crystal; space group; case; theory; remark; result; experiment
BiPS4; I-4; on the lattice of InPS4; PBEsol; -; "c11 57.90 GPa; c12 40.94 GPa; c13 39.25 GPa; c33 32.41 GPa; c44 -53.83 GPa"; -
HfAsI; P3m1; +2% biaxial strain in the (0001) plane, other dimensions held; PBE+D3(BJ); -; total (electronic + ionic) dielectric constant 20; -
Bi2Sb4Se2Te7; Cm; +3% biaxial strain in the (100) plane; PBE+D3(BJ); -; "longest Sb–X distance (X = first-shell neighbor) 3.222 angstrom; perpendicular strain ε⊥ along the (100) normal -1.290 %"; -
Sb3InS3Se3; R3m; -; PBE+D3(BJ); -; volume 25 Å³ per atom; -
β′-AgZn; Pm-3m; -2.25% biaxial strain in the (001) plane; r2SCAN; -; "average DOS within approximately ±0.2 eV of the Fermi level 0.234 states/eV per atom; mean Fermi velocity ⟨vF⟩ 15.31 10⁵ m/s; average in-plane normal stress (+ tensile, − compressive) -0.850 GPa"; -
W2TaZrSi8; C222; -2% uniaxial strain along [100]; PBEsol; -; "length of lattice vector a 8.243 angstrom; unit-cell parameter b 8.683 angstrom; cell length c 4.743 angstrom; crystallographic density Dx 8.457 g/cm³; nearest-neighbor distance averaged over all atoms 2.541 angstrom; distance from tantalum to the closest atom in its first coordination shell 2.568 angstrom"; -
Sn3SiO8; Cmmm; +1% uniaxial strain along [001]; PBE; -; "directionally averaged hole effective mass (harmonic mean) 1.599 m_e; strain energy Es 1.105 meV/atom; uniaxial tensile stress (negative in compression) 3.200 GPa"; -
GaAl2BAs4; P-42m; +1.2% biaxial strain in the (001) plane; GFN1-xTB (tight binding); -; "strain energy Es 1.843 meV/atom; average in-plane normal stress (+ tensile, − compressive) 1.223 GPa"; -
Hg5S3Se2; I-4m2; -; PET-OMAD-S (machine-learned potential); -; "c44 21.46 GPa; Voigt-Reuss-Hill Poisson ratio ν_VRH 0.384; longitudinal sound speed in the polycrystalline material 3.034 km/s; transverse wave speed cT in a polycrystalline solid 1.318 km/s; elastic Debye temperature θD 148.3 K"; -
PtCo2Al6; P4/mmm; -; PBEsol; -; average DOS within approximately ±0.2 eV of the Fermi level 0.511 states/eV per atom; -
In2CuAg5; Pmm2; -; PET-MAD-S 1.6 (machine-learned potential); -; E_form 0.0 eV/atom; -
CuNi; Pmmn; -; RPBE; -; magnetic moment per atom 0.2 μ_B/atom; -
V2WS6; -; 2D slab, on the lattice of WMo2S6; LDA; -; "average DOS within approximately ±0.2 eV of the Fermi level 0.538 states/eV per atom; largest on-site spin moment 0.000 μ_B"; -
InGaO3; R3c; +4.5% uniaxial strain along [0001]; r2SCAN; doubtful; directionally averaged hole effective mass (harmonic mean) 1.444 m_e; -
Cu2Ag2TeO6; C2/m; -; PBE0; -; largest on-site spin moment 0.750 μ_B; -
Ga3InP4; Amm2; -; PBE; -; lowest Γ-point phonon frequency excluding acoustic modes (imaginary reported as negative) 61.05 cm-1; -
Al3In3Au2Co2; Pm; -1.2% biaxial strain in the (001) plane; PBE; -; "strain energy Es 2.627 meV/atom; average in-plane normal stress (+ tensile, − compressive) -1.760 GPa"; -
Zn3NiBr8; -; sheet; r2SCAN; -; "nearest-neighbor distance averaged over all atoms 2.585 angstrom; separation of the outermost nuclei along the surface normal 2.969 angstrom; length of lattice vector a 7.459 angstrom; mean distance d_avg of the 6 nearest atoms from the Ni site 2.564 angstrom"; -
2H-GaS; -; on the lattice of GaSe; PBE0@PBE; -; calculated minimum vertical band gap 2.308 eV; unstrained GaS (P63/mmc): smallest direct gap 2.79 eV (powder, diffuse reflectance)
Al2YLaO6; P-3m1; -; MACE-MPA-0+D3(BJ) (machine-learned potential); -; E_form -3.4 eV/atom; -
PdSe2; Pa-3; -; PBE; -; "length of lattice vector a 6.270 angstrom; crystallographic density Dx 7.125 g/cm³; nearest-neighbor distance averaged over all atoms 2.498 angstrom; distance from selenium to the closest atom in its first coordination shell 2.434 angstrom; longest Se–X distance (X = first-shell neighbor) 2.627 angstrom"; PdSe2 (distorted pyrite-type orthorhombic, Pbca): density 6.77 g/cm³
Ti2PbSrO6; P4/mmm; -; r2SCAN; doubtful; effective mass of electrons 0.67 m_e; -
β-SrCN2; -; -; optB88-vdW; -; lowest Γ-point phonon frequency excluding acoustic modes (imaginary reported as negative) 213.6 cm-1; -
NbTaO5; Pmm2; +5.4% shear strain between [010] and [100]; PBEsol; -; calculated minimum vertical band gap 2.561 eV; -